First-principles data

r2SCAN predicts that AlGa3P3Sb (R3m) (remark: without LO-TO splitting) has a highest zone-center phonon frequency of 406 cm-1. TASK predicts that Li8HfO6 (R-3) has a hole mass (harmonic mean over directions) of 1.501 m_e. r²SCAN+D3(BJ)-ATM gives LaNbO4 (lanthanum niobate) (P-4m2) (constrained to the YNbO4 lattice) a calculated band gap of 1.51 eV. In the lab, unstrained LaNbO4 (monoclinic fergusonite, C2/c) shows a band gap of 4.35 eV (powder, UV-vis diffuse reflectance). r2SCAN gives Mg2CdZn2Te5 (Imm2) (-0.75% biaxial strain in the (010) plane) a volume of 31.6 Å³/atom. LDA predicts that hcp Co (P63/mmc) (at 15 GPa) has a net magnetic moment of 1.49 μB/atom. In experiments on Co (P63/mmc) at ambient pressure, the saturation moment per atom is 1.72 μB (bulk). PBE gives AlCNb2 MAX phase (under biaxial strain of -0.75% in the (0001) plane) a strain normal to the (0001) plane of 0.598 %. PBEsol gives CNb2Si (P4/mmm) a volume of 13.9 Å³/atom. PBE gives AlCo2Ti (P4/mmm) a lattice constant a of 2.946 Å, a lattice constant c of 5.769 Å, a density of 6.393 g/cm³, a mean distance to the nearest neighbour of 2.532 Å, a shortest distance from Al to its first shell of neighbours of 2.536 Å and a longest distance from Al to its first shell of neighbours of 2.536 Å. PBEsol gives GeSi2C2Sn (Cm) a volume of 15.1 Å³/atom. PBEsol predicts that Zr2N (P42/mnm) (+2.4% uniaxial strain along [001]) has a density of states within about 0.2 eV of the Fermi level of 0.524 states/eV per atom, an energy relative to the unstrained cell of 8.730 meV/atom and a uniaxial stress, positive in tension of 7.357 GPa. LDA predicts that Bi3SbY4 (Pm-3m) ([110], [001] shear strain component = +3%) has a shear stress of 0.458 GPa. PBEsol gives InN2Y (R-3m) (at 1.5 GPa) a static dielectric constant of 35.0. PBEsol predicts that NaBiS2 (sodium bismuth sulfide) (R-3m) (under biaxial strain of +0.8% in the (0001) plane) has a static dielectric constant of 42.4. PET-OMAD-S (machine-learned potential) gives zinc blende mercury selenide (F-43m) (under biaxial strain of +4.5% in the (001) plane) a lowest optical phonon at the zone centre (negative if imaginary) of 110.0 cm⁻¹. PBE+U predicts that Mn3Ni2O7 (Cmcm) has a lattice constant a of 18.61 Å, a lattice constant b of 5.144 Å and a lattice constant c of 5.445 Å. PBE+D3(BJ) predicts that YTaCl8 (P2) has a mean distance from the Y site to its 6 nearest neighbours of 2.675 Å.